Simulation summary

Cu3La4Si (Pm, #6) by r2SCAN → volume per atom 25 Å³/atom
Cu2GeTeS2 (Cmc21) by derived from HSE06, and from the study of doping limits (r2SCAN, against HSE06's band edges) → Fermi energy range ΔEF between the two doping limits 1.49 eV
Mg2BaCl6 (P-31m, #162) by HSE06 → calculated minimum direct band gap 7.00 eV
WYBaNaO6 (F-43m, #216) by r2SCAN → volume per atom 14 Å³/atom
Sn7MgTl8P8S32 (P1, #1) by HSEsol → net magnetic moment μ 0.0 μ_B/atom
ZnNaP (P4/nmm, #129) by r2SCAN → ρ 3.56 g/cm^3, formation energy ΔEcp relative to the most competing phases 21 meV per atom, cohesive energy (E_coh) 2.51 eV per atom
Gd2Si4CN6 (P21/c, #14) by r2SCAN (remark: the magnetic order is undecided) → net magnetic moment μ 0.0 μ_B/atom
SbTe2 (P-3m1) by vdW-DF-cx → net magnetic moment μ 0.0 μ_B/atom
Sn7SbO16 (Immm) by r2SCANh → ρ 6.88 g/cm^3, formation energy ΔEcp relative to the most competing phases 41 meV per atom
In31AgTe16Se32 (P1, #1), non-spin-polarized by r2SCAN+rVV10 → ΔEf -0.5 eV per atom
Cu7Si (Fm-3m, #225) by r2SCAN → G 56 GPa, elastic modulus (E) 151 GPa
K3SbTe3 (P213, #198) by r2SCAN+rVV10 → volume per atom 39 Å³/atom; vs measured: volume = 40.09 Å³/atom (diffraction)
ZnFe3C (R-3m, #166) by r2SCAN → ΔEf 0.1 eV per atom
AlN, Be-on-Al substitution (Be_Al) by the study of a defect (r2SCAN, against HSE06's band edges, with one trapped carrier's self-interaction removed) → defect formation energy for a midgap Fermi level, minimized over the allowed atomic chemical potentials 0.95 eV
Zr4TaC4 (I4/m) by r2SCAN → G 128 GPa, elastic modulus (E) 318 GPa
SnCa2O4 (Pbca, #61) by r2SCAN → ΔEf -2.7 eV per atom